Simulation summary

Compound, Space group, Case, Method, Remark, Result, experiment
FePt2Hg, P4/mmm, -, SevenNet-0 (machine-learned potential), without LO-TO splitting, highest phonon wavenumber at q = 0 (without LO–TO splitting) 208 cm⁻¹, -
(010)-oriented TiGeSi surface, Fdd2, d_slab = 4.3 Å, GGA-PBE, -, WF 3.89 eV, -
(110)-oriented AlSb surface, -, d_slab = 13.1 Å, optB86b-vdW, -, ionization potential 4.97 eV, ionisation energy = 5.22 eV ((110) face)
Ir2AlGa, P4/mmm, -, PET-OMAD-S (machine-learned potential), doubtful: the cell and its end members may not have kept one structure, ΔH_mix relative to IrGa (Pm-3m) and IrAl (Pm-3m) 4.896 meV per atom, -
(110)-oriented Pt surface, -, d_slab = 6.9 Å, GGA-PBE, doubtful: it includes the strain energy of another functional's geometry, E_surf 1.84 J/m^2, Pt (Fm-3m): mean surface energy = 2.28 J/m² (at the melting point)
(11-20)-oriented CuCrS2 surface, R3m, d_slab = 6.9 Å, GGA-PBEsol, -, WF 4.88 eV, -
(010)-oriented Ta2VC3 surface, Immm, d_slab = 8.7 Å, GGA-PBEsol, -, E_surf 1.67 J/m^2, -
(010)-oriented CsInSe3 surface, P2_1/c, d_slab = 11.8 Å, LDA, -, ionization potential 4.89 eV, -
PbHgS2, R3m, "(11-20) surface, 4.1 Å film", LAK, -, ionization potential 5.40 eV, -
MoGeSi, I4mm, "(100) surface, 4.9 Å film", PET-OMat-S (machine-learned potential), -, E_surf 1.98 J/m^2, -
(11-20)-oriented Ga3PAsSb surface, P3m1, d_slab = 6.1 Å, MACE-MPA-0 (machine-learned potential), -, E_surf 0.50 J/m^2, -
(100)-oriented TiNiGe2 surface, Pmn2_1, d_slab = 3.9 Å, GGA-PBEsol, -, DOS near EF (about ±0.2 eV) 0.628 states/eV per atom, -
Mn9Cu3CN2, P-3m1, -, PET-OMat-S (machine-learned potential), -, G_VRH 31.43 GPa; VRH-averaged elastic modulus E 80.56 GPa; highest Γ-point phonon frequency of the simulation cell 679.2 cm⁻¹; ΔH_mix relative to Mn3CuN (Pm-3m) and Mn3CuC (Pm-3m) -1.488 meV per atom, -
Ti2CrN3, P-3m1, -, HSE, -, maximum atom-resolved spin moment 2.713 μ_B, -
alpha-Si3N4, -, "silicon-site bismuth (site 2 of 2), 1 in every 12 substituted", r2SCAN+D3(BJ), -, maximum atom-resolved spin moment 0.187 μ_B, -
HfWO5, Pm, -, MACE-MPA-0 (machine-learned potential), -, volume 14.6 A^3/atom, -
Al2PAs, P-4m2, "Te substituting for P, 1 in 8", GGA-PBE, -, unit cell dimension a 3.999 Å; c lattice constant 5.645 Å; average distance from the dopant site to its 4 nearest neighbors 2.714 Å; relative variation of the volume per atom 1.883 %, -
WMoTe4, Pmma, -, WC, doubtful: it includes the strain energy of another functional's geometry, heat of formation -0.14 eV/atom, -
(10-10)-oriented Hf2TiC3 surface, P-3m1, d_slab = 5.5 Å, GGA-PBEsol, -, WF 3.79 eV, -
(001)-oriented PtPdTe4 surface, P2_1/c, d_slab = 13.3 Å, GGA-PBEsol, -, WF 4.61 eV, -
(100)-oriented W3Ge2Si4 surface, Fmm2, d_slab = 6.9 Å, PET-OMat-S (machine-learned potential), -, E_surf 1.83 J/m^2, -
full-Heusler LiPd2Ge, -, "neutral germanium on the palladium site, 32-atom cell, μi = μi(pure element)", GGA-PBEsol, doubtful, ΔEf 1.08 eV, -
(11-20)-oriented WC-type NbN surface, P-6m2, d_slab = 7.3 Å, LDA, -, DOS near EF (about ±0.2 eV) 0.570 states/eV per atom, -
(010)-oriented Ga3AsBi2 surface, Imm2, d_slab = 13.0 Å, GGA-PBEsol, -, E_surf 0.42 J/m^2, -
Ta2SnSe6, C2/m, "nanosheet, layer count 1", PBE+D3(BJ), -, DOS near EF (about ±0.2 eV) 0.323 states/eV per atom, -
galena (PbS), -, -, PET-OMat-S (machine-learned potential), -, heat of formation -0.55 eV/atom, "formation enthalpy = -100 kJ/mol, or -0.518 eV/atom (298 K)"
(100)-oriented ZrSiO4 surface, I-4m2, d_slab = 7.4 Å, GGA-PBEsol, -, calculated E_gap 3.19 eV, bulk ZrSiO4 (phase not stated): band gap = 6.5 eV
Cu5Au4Zn3, P321, -, GGA-PBEsol, -, DOS near EF (about ±0.4 eV) 0.300 states/eV per atom, -
(11-20)-oriented phase III KNO3 surface, -, d_slab = 5.5 Å, PBE0@PBE, -, electron affinity 1.62 eV, -
(010)-oriented PtPdSe4 surface, P2_1/c, d_slab = 11.8 Å, HSE06@PBE, -, ionization potential 5.14 eV, -
Sn3GeSi4C8, R3m, -, PET-MAD-S 1.6 (machine-learned potential), -, elastic stiffness coefficient c44 114.8 GPa; highest Γ-point phonon frequency of the simulation cell 851.2 cm⁻¹; ΔH_mix relative to SnSiC2 (R3m) and GeSiC2 (R3m) 16.45 meV per atom, -
Ni3Fe, Pmmn, "(100) surface, 4.0 Å film", r²SCAN, doubtful: it includes the strain energy of another functional's geometry, E_surf 2.16 J/m^2, -